First-principles data

At the SevenNet-l3i5 (machine-learned potential) level, Ga2PtRh3 (space group P2/m) shows a volume of 14.5 Å³/atom.
Measurements on PtS (P42/mmc) find a volume of 18.36 Å³/atom (diffraction). According to DFT (r2SCAN), PtS (space group P42/mmc) has a volume of 18.7 Å³/atom.
At the DFT-PBEsol level, Ag2CdSnS4 (space group Pm) (+1.5% uniaxial strain along [100]) shows a volume of 24.0 Å³/atom.
At the r2SCAN+SOC level, TiRhPtAu (space group Pmmm) shows a volume of 15.1 Å³/atom.
Experiment gives PdTe (P63/mmc) a volume of 21.17 Å³/atom (diffraction). According to r2SCAN-L, kotulskite (PdTe) (space group P63/mmc) has a volume of 22.1 Å³/atom.
Measurements on unstrained AuCrS2 (R3m) find a volume of 18.78 Å³/atom (diffraction). According to r2SCAN50, AuCrS2 (space group R-3m) (-1% biaxial strain in the (10-10) plane) has a volume of 19.1 Å³/atom.
At the LAK level, VRb3O4 (space group P-43m) shows a volume of 22.8 Å³/atom.
At the r2SCAN+SOC level, Ni2AuCd (space group P4/mmm) (-1% uniaxial strain along [100]) shows a volume of 14.2 Å³/atom.
Measurements on AgPt3 (Pm-3m) find a volume of 14.83 Å³/atom (diffraction). According to HSEsol, AgPt3 (space group C2/m) has a volume of 15.1 Å³/atom.
At the Stillinger-Weber (force field) level, Zn2SeTe (space group P-4m2) (+1.5% uniaxial strain along [001]) shows a volume of 25.8 Å³/atom.
At the DFT-PBEsol level, Ir2Nb3Ti3 (space group R32) shows a volume of 15.9 Å³/atom.
According to MACE-MPA-0 (machine-learned potential), ZnTiMg (space group P4/nmm) (remark: doubtful: it relaxed to a cell whose proportions differ from the given one's by over 8%) has a volume of 17.6 Å³/atom.
At the hybrid DFT (HSE06) level, TlRb2CsCl4 (space group P2/m) shows a volume of 37.9 Å³/atom.
At the rVV10 level, InGa2Te2Se (space group Cm) (-3% biaxial strain in the (001) plane) shows a volume of 31.1 Å³/atom.
At the hybrid DFT (HSE06) level, PdAu2SrGe (space group Imm2) shows a volume of 21.3 Å³/atom.
At the DFT (r2SCAN) level, In5PAs3Sb (space group Imm2) shows a volume of 29.2 Å³/atom.